We ran r2SCAN+rVV10 on Pb₂EuI₆ [#166] and found that its V/N is 42.8 Å³ per atom.

We ran r2SCAN on Zr₃TaC₄ [#221] and found that its V/N is 12.5 Å³ per atom.

When Ga₄V₂O₉ [#15] is calculated with r2SCAN+U, the V/N is 9.9 Å³ per atom.

When K₂PdAs₂ [#63] is calculated with r2SCAN+rVV10, the V/N is 27.4 Å³ per atom.

When In₄AsP₃ [#38] is calculated with r2SCAN+rVV10, the V/N is 26.1 Å³ per atom.

When Tl3AsSe4 [Pnma] is calculated with HSEsol, the V/N is 29.4 Å³ per atom.

We ran r2SCAN on Hf₃TiN₂ [#12] and found that its V/N is 14.8 Å³ per atom.

When SrLaMgRuO6 [Pc] is calculated with r2SCAN, the V/N is 12.2 Å³ per atom.

We ran r2SCAN+rVV10 on In2Pb3Bi2 [Pnnm] and found that its V/N is 30.5 Å³ per atom.

We ran HSE06 on gahnite (ZnAl₂O₄) and found that its V/N is 9.4 Å³ per atom. As measured, it has a volume of 9.44 Å³/atom (diffraction).

We ran r2SCAN+rVV10 on CsZnI3 [Cmc21] and found that its V/N is 42.0 Å³ per atom.

When Hf2Zr2C3 [C2/m] is calculated with r2SCAN, the V/N is 14.6 Å³ per atom.

We ran r2SCAN on EuVO4 [I41/amd] and found that its V/N is 13.9 Å³ per atom.

We ran r2SCAN on RuZn [#129] and found that its V/N is 13.5 Å³ per atom.

We ran HSE06+D3 on Ba(OH)I [#186] and found that its V/N is 25.2 Å³ per atom.

We ran r2SCAN on Fe₈Co₂Si [#12] and found that its V/N is 11.5 Å³ per atom.